DFT results

## Laves phase U2Fe3Ge
r2SCAN results
formation energy from the elements: -0.15 eV/atom

## B20 RhSi (P213)
r2SCAN results
ρ: 8.48 g/cm3
signed distance to the hull of all other phases (positive above): 39 meV/atom
cohesive energy of the solid: 5.86 eV/atom
N(EF): 0.12 per eV per atom
experimental value: density = 8.5 g/cm³ (B20, X-ray density)

## Hg4Te3S (I-42m)
r²SCAN+rVV10 results
weighted surface energy of the Wulff shape: 0.27 J/m^2
proportion of the equilibrium particle surface occupied by the dominant facet type: 51 %
Wulff shape flatness: 1.17
elongation of the crystal's equilibrium form: 1
sphericity of the equilibrium crystal shape: 0.92
E_form (5 nm NP): -0.091 eV/atom

## Ag2CdSiO4 (I-4)
r2SCAN results
bulk modulus B0: 102 GPa

## Ca2ZnWO6 (P2_1/c), ion: Cu, by: interstitial, directions: 1
a learned potential (on structures that it relaxed and DFT didn't) results
Em (Cu_i, lowest-barrier path, MLIP): 0.63 eV

## AgHg2AlSe4 (I-42m)
an optimally tuned hybrid with spin-orbit coupling results
calculated Eg: 1.16 eV

## Ag2O3 (Fdd2)
r2SCAN results
volume: 12.5 Å^3/atom
experimental value: volume = 12.36 Å³/atom (diffraction)

## Ta2ZnGa2Al3 (P-4m2)
r2SCAN results
ρ: 8.71 g/cm3
signed distance to the hull of all other phases (positive above): 58 meV/atom
cohesive energy of the solid: 4.49 eV/atom
N(EF): 0.23 per eV per atom

## MgZn3S4 (P-43m)
r2SCAN results
volume: 20.3 Å^3/atom

## Hg8Zn3CoSe12 (P1)
r²SCAN+rVV10 results
volume: 26.4 Å^3/atom

## Cu2GaAlSe2S2 (C2)
the study of doping limits (r²SCAN, against HSE06's band edges) results
n-type doping limit below the conduction band minimum: 0.87 eV
p-type doping limit above the VBM: -0.19 eV

## (101) NiMn2S4 surface (Imma)
r2SCAN results
remark: perhaps lowered by a distortion
surface formation energy: 0.90 J/m^2